In the lab, bulk Pb3O4 (red lead, P42/mbc) shows a band gap of 2.25 eV. We ran HSE06 on Pb₃O₄ (100) (space group Pbam, orthorhombic) (d_slab = 13.6 Å) and found that its theoretical VBM–CBM gap is 2.29 eV.

We ran HSE06+D3(BJ) on W₃Mo₂S₆Se₄ (space group Cm, monoclinic) and found that its theoretical VBM–CBM gap is 1.50 eV.

We ran GFN1-xTB (tight binding) on In2B25P27 (space group I-4m2) (middle pair) and found that its energy change ΔE on forming the pair from isolated defects is -0.965 eV.

When Zn_{Ga} (next to 1 As and 3 Sb) in In₅Ga₂As₃Sb₄ (space group Cm, monoclinic) (1 of 6 replaced) is calculated with r²SCAN, the lattice parameter a is 7.620 Å, the b lattice parameter is 4.406 Å, the c-axis lattice parameter is 25.51 Å, the average of the 4 shortest interatomic distances from the doping site is 2.603 Å and the relative change in volume per atom is -0.429 %.

We ran PBEsol on CrFeCo4Al2 (space group R-3m) and found that its maximum local spin moment is 2.681 μ_B.

We ran HSE06 on Pb_{In} (12-fold site) in ScPdIn₂ (space group C2/m, monoclinic) (1 of 16 replaced) and found that its energy of substitution is 0.25 eV.

We ran BEEF-vdW on a thin (001)-oriented layer of RuFeIr₃ (thickness t ≈ 10 Å (ordered-cell indices)) and found that its theoretical VBM–CBM gap is 0.00 eV.

We ran r²SCAN on Hf_{Zr} (site 2 of 2) in Zr₄TiN₅ (space group R3̄m, rhombohedral) (dopant: Hf, 25%) and found that its lattice parameter a is 3.193 Å, its c-axis lattice parameter is 38.98 Å, its average of the 6 shortest interatomic distances from the doping site is 2.230 Å and its relative change in volume per atom is -0.887 %.

Experimentally, bulk LiMgN (alloy, Fm-3m) has a band gap of 3.3 eV. We ran r2SCAN+rVV10 on LiMgN (110) (space group F4̄3m, cubic) (d_slab = 7.0 Å) and found that its theoretical VBM–CBM gap is 1.68 eV.

We ran r²SCAN on B_{C} (next to 1 Nb and 5 Ti) in Ti₃Nb₂C₄ (space group C2/m, monoclinic) (1 of 12 replaced) and found that its lattice parameter a is 10.26 Å, its b lattice parameter is 3.122 Å, its c-axis lattice parameter is 7.561 Å, its average of the 6 shortest interatomic distances from the doping site is 2.208 Å and its relative change in volume per atom is 0.932 %.

We ran r2SCAN+rVV10 on a neutral Co vacancy in Ti2Co2Ni2GaAl (space group P-4m2) (32-atom cell, from the pure elements) (remark: doubtful: it includes the strain energy of another functional's geometry) and found that its formation energy is 0.99 eV.

When the (101) surface of BaRh2B2 (space group I4/mmm) (11.0 Å film) is calculated with HISS+SOC, the near-Fermi-level density of states (DOS, window half-width ≈ 0.2 eV) is 0.343 states/eV per atom.

We ran r2SCAN+D4 on LaZnAl (space group Imm2) and found that its near-Fermi-level density of states (DOS, window half-width ≈ 0.2 eV) is 0.439 states/eV per atom.

We ran PBEsol+DMFT on Al_{Cr} in CrSnO₂ (space group P6₃/mmc, hexagonal) (1 of 8 replaced) and found that its maximum long-time d-shell magnetic moment in the paramagnetic phase is 2.947 μ_B and its max. instantaneous d moment is 3.080 μ_B.

We ran PBEsol on Pd₂Au₂Cu (space group C2/m, monoclinic) (remark: doubtful: the average over energy may be far from the value at the Fermi level itself, and can even change the other way) and found that its near-Fermi-level density of states (DOS, window half-width ≈ 0.4 eV) is 0.528 states/eV per atom.

When Hf_{Th} in Th₂Fe₁₇H₃ (space group R3̄m, rhombohedral) (1 of 4 replaced) is calculated with r²SCAN (remark: doubtful: it includes the strain energy of another functional's geometry), the energy of substitution is 1.70 eV.